Crystal; Symmetry; Method; Cell volume per atom [Å^3/atom]; measured
rock-salt baria; Fm3̄m; r²SCAN+D4; 21.1; -
Ni2Si; Pnma; MS2; 10.6; volume 10.92 Å³/atom (diffraction)